DFT (PBEsol) gives Sc3Fe2Mn6Ni in #166 an E_f of -0.13 eV/atom.
DFT (PBEsol) gives Ti2SiMoC4 in #12 an E_f of -0.30 eV/atom.
MACE-MPA-0 (machine-learned potential) gives Pd5PtC2 in C2 an E_f of 0.25 eV/atom.
optB88-vdW predicts that monoclinic lanthanum tantalate (remark: doubtful: it includes the strain energy of another functional's geometry) has an E_f of -3.57 eV/atom.
DFT (PBEsol) predicts that Ti5Ni3 in #229 has an E_f of -0.24 eV/atom.
SevenNet-l3i5 (machine-learned potential) predicts that CaYSe2 in #166 has an E_f of -1.87 eV/atom.
DFT-LDA predicts that SrP in #12 (remark: doubtful: it includes the strain energy of another functional's geometry) has an E_f of -0.95 eV/atom.
r2SCAN meta-GGA gives Ta5C6 in #65 an E_f of -0.30 eV/atom.
DFT-LDA gives ordered MgS0.125Se0.875 in #156 (remark: doubtful: it includes the strain energy of another functional's geometry) an E_f of -1.27 eV/atom.
r2SCAN meta-GGA gives Cs2InH4F in #123 an E_f of -0.72 eV/atom.
DFT (PBEsol) predicts that Cd2LuPt in #63 has an E_f of -0.60 eV/atom.
r2SCAN meta-GGA gives MoPtSi in #65 an E_f of -0.21 eV/atom.
PET-OMat-S (machine-learned potential) gives CoNiAg6 in Cmmm an E_f of 0.23 eV/atom.
PET-OMat-S (machine-learned potential) gives a 2D sheet of ordered GeS0.5Se0.5 (remark: doubtful: it relaxed to a cell whose proportions differ from the given one's by over 8%) an E_f of -0.22 eV/atom.
DFT-LDA gives NiCuH6 in #148 (remark: doubtful: it includes the strain energy of another functional's geometry) an E_f of 0.13 eV/atom.
PET-OMat-S (machine-learned potential) gives Sc5Pt4Si in #123 an E_f of -1.07 eV/atom.
r2SCAN meta-GGA gives Sc3CoGa3Ge2 in #189 an E_f of -0.72 eV/atom.
BLYP predicts that YAgAl in #189 (remark: doubtful: it includes the strain energy of another functional's geometry) has an E_f of -0.46 eV/atom.
SevenNet-l3i5 (machine-learned potential) predicts that Ba2CoZnN in #123 has an E_f of -0.30 eV/atom.
SCAN predicts that LaPd4Zn in #65 (remark: doubtful: it includes the strain energy of another functional's geometry) has an E_f of -0.76 eV/atom.
HSE06 hybrid DFT gives HfNb2Cr2N5 in Imm2 (remark: doubtful: it includes the strain energy of another functional's geometry) an E_f of -0.97 eV/atom.
DFT (PBEsol) predicts that BaIr2B2 in #139 has an E_f of -0.47 eV/atom.
SOGGA predicts that Mn2FeAl3 in P4/mmm (remark: doubtful: it includes the strain energy of another functional's geometry) has an E_f of -0.28 eV/atom.
r2SCAN+rVV10 gives CaPbTl2Se2Br2 in R3m an E_f of -1.26 eV/atom.
PET-OMAD-S (machine-learned potential) gives ZrAuSn in #194 an E_f of -0.51 eV/atom.
RPA@PBEsol predicts that VMo2S4 in #12 (remark: doubtful: it includes the strain energy of another functional's geometry) has an E_f of -0.94 eV/atom.
LAK predicts that Ga3Al2As4Sb in #8 (remark: doubtful: it includes the strain energy of another functional's geometry) has an E_f of -0.45 eV/atom.
r2SCAN+rVV10 predicts that C12H12Cl4N2Pt in P-1 (remark: doubtful: it includes the strain energy of another functional's geometry) has an E_f of -0.22 eV/atom.
DFT (PBEsol) predicts that AuPF6 in #225 has an E_f of -1.92 eV/atom.
DFT-LDA gives Ge2Bi2Te5 in #1 (P1 order with 61% unlike pairs) (remark: doubtful: it includes the strain energy of another functional's geometry) an E_f of -0.08 eV/atom. Experimentally, Ge2Bi2Te5 (P-3m1) has a formation enthalpy of -0.2418 eV/atom (powder, 298 K, EMF of concentration cells).
DFT (PBEsol) gives Na3RhO4 in #139 an E_f of -1.05 eV/atom.
DFT (PBEsol) gives V2FeGa in Ama2 an E_f of -0.29 eV/atom.